DFT results

When HfZrTiSiO8 [I-4m2] is calculated with DFT (PBE), the atomic volume is 12 Å³/atom.

We ran RPBE on HfNbB4 [Immm] and found that its atomic volume is 10 Å³/atom.

We ran PET-OMat-S (machine-learned potential) on MgO$_{2}$Zn [Cm, No. 8] and found that its atomic volume is 12 Å³/atom.

We ran DFT (PBE) on Al$_{4}$CuNi$_{3}$ [Im$\bar{3}$m, No. 229] and found that its atomic volume is 12 Å³/atom.

We ran DFT (PBEsol) on alpha-quartz O$_{2}$Si and found that its atomic volume is 13 Å³/atom. In experiments on O2Si (P3121), the volume is 12.55 Å³/atom (diffraction).

We ran DFT (PBE) on O$_{6}$Pb$_{2}$SnZr [Fm$\bar{3}$m, No. 225] and found that its atomic volume is 14 Å³/atom.

We ran DFT (LDA) on O$_{3}$Y$_{2}$ [R$\bar{3}$c, No. 167] and found that its atomic volume is 14 Å³/atom. When O3Y2 (Ia-3) is measured, the volume is 14.87 Å³/atom (diffraction).

When InSe [R3m, No. 160] is calculated with PBE+D3(BJ), the atomic volume is 29 Å³/atom.